Computed values

According to DFT-r2SCAN, NaGe5 (P-421m) has an atomic volume of 20.6 Å3/atom. According to DFT-PBE, the W-Co-Ag compound W2Co3Ag (R-3m, #166) has an atomic volume of 13.5 Å3/atom. According to Stillinger-Weber (force field), wurtzite CdS (P63mc, #186) (+1% biaxial strain in the (10-10) plane) has an atomic volume of 25.2 Å3/atom. In the lab, unstrained CdS (P63mc) shows a volume of 25.12 Å³/atom (diffraction). According to MACE-MPA-0 (machine-learned potential), MnTe (P63/mmc) (at 3 GPa) (remark: doubtful: it relaxed to a cell whose proportions differ from the given one's by over 8%) has an atomic volume of 21.7 Å3/atom. Experimentally, MnTe (P63/mmc) at ambient pressure has a volume of 25.20 Å³/atom (diffraction). At the SevenNet-l3i5 (machine-learned potential) level, indium aluminum oxide (In3AlO6) (R3, #146) (-0.8% uniaxial strain along [0001]) shows an atomic volume of 11.9 Å3/atom. According to DFT-PBEsol, AlCu (R-3m) has an atomic volume of 13.3 Å3/atom. When AlCu (C2/m) is measured, the volume is 14.03 Å³/atom (diffraction). According to MACE-MPA-0 (machine-learned potential), strontium calcium oxide (SrCaO2) (R-3m, #166) (+2.4% uniaxial strain along [0001]) has an atomic volume of 16.0 Å3/atom. At the DFT-r2SCAN level, In4P3Sb (Amm2) shows an atomic volume of 28.0 Å3/atom.